[PBEsol] TaNbCo6 (Fm-3m), +3% biaxial strain in the (110) plane: near-Fermi-level density of states (DOS, window half-width ≈ 0.2 eV) = 1.091 states/eV per atom, strain energy = 33.38 meV/atom, avg. in-plane stress (+ = tension) = 14.61 GPa
[r2SCAN+SOC] VHfCN (I-4m2, #119): near-Fermi-level density of states (DOS, window half-width ≈ 0.2 eV) = 0.422 states/eV per atom
[HSE06] LaRhBiO6 (P312, #149) (remark: doubtful): calculated band gap = 0.44 eV
[LDA+SOC] Ti3Mo (Imma): near-Fermi-level density of states (DOS, window half-width ≈ 0.4 eV) = 1.434 states/eV per atom
[EAM (force field)] W5Mo4 (I4/mmm, #139), -2% (100) biaxial strain: strain energy = 21.47 meV/atom, avg. in-plane stress (+ = tension) = -10.87 GPa
[r²SCAN] Mg3Mn2HgS6 (P3m1, #156) (remark: not the ground state): ΔEf = -1.23 eV per atom
[evGW0@PBEsol] LaScTa2O8 (C2, #5), -2% (100) biaxial strain: calculated minimum vertical band gap = 6.040 eV
[HSE06] WMoSi2 (Imm2): ΔEf = -0.19 eV per atom
[HSE06] NbFe4Pd (F-43m, #216): lowest optical-branch frequency at the BZ center (negative for an imaginary mode) = 92.71 cm-1
[mBJ] CsIF6 (R-3): average electron effective mass = 4.00 m0
[MACE-MPA-0+D3(BJ) (machine-learned potential)] ZnCdOS (Cc, #9): atomic volume = 17.5 Å³/atom
[HSE06] Ir3Zn (P4/mmm): calculated band gap = 0.00 eV
[HSE06+D3] LaFBr2 (P63/mmc, #194), uniaxial [11-20] strain of -0.75%: lowest optical-branch frequency at the BZ center (negative for an imaginary mode) = 12.24 cm-1
[mBEEF] Li2HfZn3 (P4/mmm, #123) (remark: doubtful: the cell isn't fully relaxed): calculated band gap = 0.00 eV
[PBEsol] Ba2AuAs (Fm-3m, #225): Poisson's ratio (Voigt–Reuss–Hill average) = 0.260, polycrystalline longitudinal sound velocity = 3.108 km/s, speed of sound (shear waves, polycrystal) = 1.770 km/s, Debye temperature derived from elastic moduli = 188.3 K
[PBEsol] Al3GaS2Se4 (Cm, #8) (remark: doubtful): average electron effective mass = 0.41 m0
[r²SCAN] chromium monoboride (Cmcm, #63): atomic volume = 8.2 Å³/atom; vs measured: volume = 8.50 Å³/atom (diffraction)
[PBEsol] Pt3Cd (R-3m, #166): calculated band gap = 0.00 eV
[HSE06] PbSc2HfO6 (R3, #146) (remark: doubtful: it includes the strain energy of another functional's geometry): ΔEf = -3.15 eV per atom
[HSE06] Zr2NiP (Amm2, #38): lowest optical-branch frequency at the BZ center (negative for an imaginary mode) = 159.3 cm-1
[r²SCAN] AuSn (Pm-3m, #221): atomic volume = 21.8 Å³/atom; vs measured: AuSn (P63/mmc): volume = 22.35 Å³/atom (diffraction)
[MACE-MPA-0 (machine-learned potential)] PZT 50/50 (Cm, #8): ΔEf = -2.52 eV per atom
[BEEF-vdW] Ta3Pt (Pm-3n, #223): polycrystalline longitudinal sound velocity = 4.512 km/s, speed of sound (shear waves, polycrystal) = 2.388 km/s, Debye temperature derived from elastic moduli = 305.7 K
[r²SCAN] SrTi2C2 (I4/mmm, #139): lowest optical-branch frequency at the BZ center (negative for an imaginary mode) = 25.40 cm-1